Calculated properties

1. Ge4SSe2Te in Pm: rev-vdW-DF2 lattice parameter a 4.466 Å, b-axis lattice constant 3.920 Å, cell length c 11.02 Å, D_calc 5.236 g/cm^3, average nearest-neighbor distance 2.563 Å, angle β between the conventional lattice vectors a and c 90.64 °
2. B2 ruthenium aluminide in No. 221, at 12 GPa: r²SCAN lattice parameter a 2.934 Å, D_calc 8.416 g/cm^3, average nearest-neighbor distance 2.541 Å, minimum distance from Al to its nearest neighbors 2.541 Å, distance from aluminum to the furthest atom in its first coordination sphere 2.541 Å, relative volume change -4.727 % [observed: RuAl (Pm-3m) at ambient pressure: a = 2.992 Å (quoted from Fleischer et al.); RuAl (CsCl type (B2), Pm-3m) at ambient pressure: density 7.87 g/cm³ (theoretical density)]
3. ZrSi3O8 in R3m, at 1 GPa: PBE lattice parameter a 5.450 Å, cell length c 28.05 Å, D_calc 2.095 g/cm^3, average nearest-neighbor distance 1.644 Å, minimum distance from Si to its nearest neighbors 1.604 Å, distance from silicon to the furthest atom in its first coordination sphere 1.650 Å
4. KLaSn2O6 in No. 123, at 5 GPa: r²SCAN lattice parameter a 4.016 Å, cell length c 8.098 Å, D_calc 6.504 g/cm^3, average nearest-neighbor distance 2.165 Å, minimum distance from K to its nearest neighbors 2.840 Å, distance from potassium to the furthest atom in its first coordination sphere 3.029 Å
5. TiRuO4 in No. 65: PBE lattice parameter a 6.547 Å, b-axis lattice constant 6.662 Å, cell length c 2.968 Å, D_calc 5.463 g/cm^3, average nearest-neighbor distance 1.972 Å, minimum distance from O to its nearest neighbors 1.955 Å
6. LaB2C2 in P4/mbm, +1% uniaxial strain along [110]: PBEsol lattice parameter a 5.401 Å, cell length c 3.905 Å, D_calc 5.381 g/cm^3, average nearest-neighbor distance 1.791 Å, minimum distance from La to its nearest neighbors 2.806 Å, distance from lanthanum to the furthest atom in its first coordination sphere 2.871 Å [observed: unstrained LaB2C2 (P4/mbm): a = 5.402, c = 3.959 Å (diffraction)]
7. Tl-1201 (Ba2CuTlO5), +2% biaxial strain in the (001) plane: PBE lattice parameter a 3.917 Å, cell length c 9.598 Å, D_calc 7.022 g/cm^3, average nearest-neighbor distance 2.247 Å, minimum distance from Ba to its nearest neighbors 2.710 Å, distance from barium to the furthest atom in its first coordination sphere 2.864 Å [observed: unstrained Ba2CuTlO5 (tetragonal, P4/mmm): a = 3.86, c = 9.5 Å]
8. Cd7SSe2Te4 in No. 8, +0.8% biaxial strain in the (001) plane: PBE lattice parameter a 32.64 Å, b-axis lattice constant 4.564 Å, cell length c 6.307 Å, D_calc 5.360 g/cm^3, average nearest-neighbor distance 2.711 Å, minimum distance from S to its nearest neighbors 2.583 Å